Simulation summary

[r²SCAN] Cu5TeS3 (R3m): bulk elastic modulus = 81 GPa
[r²SCAN] La4Ni3O12 (C2/m): density = 6.97 g/cm³, cohesive energy of the solid = 5.81 eV per atom
[BEEF-vdW] Pd9Zn3B (P-3m1), compare: mixture: energy of formation ΔEf at the BEEF-vdW level = -0.354 eV per atom, σ(ΔEf) over the BEEF-vdW ensemble = 0.041 eV per atom, ensemble spread of the energy of decomposition into competing phases = 16 meV atom⁻¹, fraction of the ensemble in which it is lower in energy than the mixture of competing phases = 1 %
[r2SCAN+rVV10] RbKNa2Bi2Si2O7(CO3)2 (P1): DOS effective mass of electrons mde = 1.14 m_e, DOS effective mass md* for holes = 13.69 m_e, minimum CB to CB+1 separation ΔE_min around the CBM = 0.25 eV, lightest principal electron mass = 0.64 m_e, heaviest principal electron mass = 1.98 m_e, absolute CBM offset between spin channels = 0.00 eV
[r2SCAN+rVV10] Be3AlPON4 (P21): G = 168 GPa, Young's modulus of elasticity = 403 GPa
[r²SCAN] Li2WN2 (P63/mmc): bulk elastic modulus = 151 GPa
[r²SCAN] BiAl2S4(100) (P4/nnc): valence band maximum below the vacuum level = 6.59 eV
[r²SCAN] AlNb(P2O7)2 (P21): E_form = -2.59 eV per atom
[r²SCAN] Hf9Ta7N24 (R-3): cell volume per atom = 12.2 Å³/atom
[HSE06] Sn2Nb2O7 (C2/m): theoretical energy band gap = 2.85 eV; vs measured: Sn2Nb2O7 (pyrochlore, cubic, Fd-3m): band gap 2.22 eV (powder, UV-vis diffuse reflectance)
[r²SCAN] Ni4CuGa3(321) (Im-3m), no spin: surface energy = 1.66 J/m^2
[HSE06] CuGaCl4 (I-4): theoretical energy band gap = 3.90 eV